First-principles data

## Ti₄SiC₂Sb(112̄0) surface (space group #187), thickness t = 6.2 Å
vdW-DF results
theoretical band-gap energy: 0.0 eV

## ordered Hf₀.₂Zr₀.₃Ti₀.₅Zn (space group #107)
HSE06 results
theoretical band-gap energy: 0.0 eV

## palladium boride (Pd₂B) (space group #58), (110) face, thickness t = 10.4 Å
HSE06 results
theoretical band-gap energy: 0.0 eV

## lanthanum vanadium nitride (La₃V₂N₆) (space group #139), (101) face, thickness t = 3.8 Å
PBEsol results
theoretical band-gap energy: 0.0 eV

## MoCo₃ intermetallic (space group #59)
optPBE-vdW results
theoretical band-gap energy: 0.0 eV

## titanium nitride (Ti₄N₃) (space group #139), (100) face, thickness t = 8.4 Å
HSE06 results
theoretical band-gap energy: 0.0 eV

## TaNi2Al5 (space group I4/mmm)
HSE06 results
theoretical band-gap energy: 0.0 eV

## gadolinium chromium oxide (GdCrO₃) (space group #62), (100) face, thickness t = 11.0 Å
HSE06 results
remark: not the ground state
theoretical band-gap energy: 3.1 eV
lab value: bulk GdCrO3 (Pnma): band gap = 3.21 eV (powder, UV-Vis diffuse reflectance)

## Mn2VB4 (space group P1)
PBEsol+DMFT results
theoretical band-gap energy: 0.0 eV

## indium telluride (In₂Te₃) (space group #167), (101̄1) face, thickness t = 9.2 Å
HSE03 results
theoretical band-gap energy: 0.8 eV
lab value: bulk In2Te3 (F-43m): band gap = 1.0 eV (298 K)

## CdHgAsBr (space group Pmma)
HSE06+D3 results
theoretical band-gap energy: 1.9 eV

## Sr₂CuFeO₃S(100) surface (space group #129), thickness t = 3.8 Å
HSE06 results
remark: doubtful: a reported test of magnetic order or of stability may not show what is said of it
theoretical band-gap energy: 0.0 eV

## barium phosphide (Ba₂P) (space group #227), (110) face, thickness t = 11.6 Å
HISS results
theoretical band-gap energy: 0.0 eV

## BaAg2VS4 (space group I222), (010) surface, 10.5 Å film
HSE06 results
remark: doubtful: the run may have ended in a false, metastable or unconverged electronic or spin state
theoretical band-gap energy: 0.0 eV

## Ba₂PdSn₆ intermetallic (space group #164), (101̄0) face, thickness t = 11.9 Å
HSE12s results
theoretical band-gap energy: 0.0 eV

## BaPt2Zn4, (100) film, about 8 Å thick (on the ordered crystal's own axes), with Cd for the outermost Zn
GAM results
theoretical band-gap energy: 0.0 eV

## gadolinium silicide (GdSi), film, in (010) orientation,, with a thickness of about 8 Å
HSE06 results
theoretical band-gap energy: 0.0 eV

## TiSbSe₄ (space group #12), 2D sheet, 3L
rVV10 results
theoretical band-gap energy: 0.0 eV

## Cs₂CuMnI₃Cl₃ (space group #42)
HSE06 results
theoretical band-gap energy: 1.0 eV

## SrMg₂In₆ intermetallic (space group #71), (100) face, thickness t = 8.9 Å
HSE06 results
theoretical band-gap energy: 0.0 eV

## In2GaP2As (space group I-4m2), (100) surface, 8.2 Å film
HSE06 results
theoretical band-gap energy: 1.7 eV

## scandium germanide (ScGe₂) (space group #63), (100) face, thickness t = 5.8 Å
HSE06 results
theoretical band-gap energy: 0.0 eV
lab value: bulk ScGe2 (Cmcm): band gap = 0 eV (a metal, no gap)

## TaNb₃W₅ intermetallic (space group #44)
HSE06 results
theoretical band-gap energy: 0.0 eV

## LaRhNiSnAs (space group #129)
r2SCAN results
theoretical band-gap energy: 0.0 eV

## zirconium titanium carbide (Zr₂Ti₂C₃) (space group #12), (010) face, thickness t = 8.1 Å
r2SCAN results
theoretical band-gap energy: 0.0 eV

## Sr₃ZnTaNbO₉ (space group #156)
HSE06 results
theoretical band-gap energy: 4.7 eV

## Mg5Pt3 (space group I4/mcm), (101) surface, 4.7 Å film
r2SCAN results
theoretical band-gap energy: 0.0 eV

## BiSbSeTe₂, 2D sheet
HSEsol results
theoretical band-gap energy: 1.1 eV

## Au₃Ga₂Al intermetallic (space group #59)
r2SCAN results
theoretical band-gap energy: 0.0 eV

## Ca₃Mg₄ intermetallic (space group #176), (0001) face, thickness t = 8.2 Å
HSE06 results
theoretical band-gap energy: 0.0 eV

## Ti8Ir2Ga (space group C2/m)
LDA results
theoretical band-gap energy: 0.0 eV

## Nb2Mo4IrRh (space group Pm)
HSE06 results
theoretical band-gap energy: 0.0 eV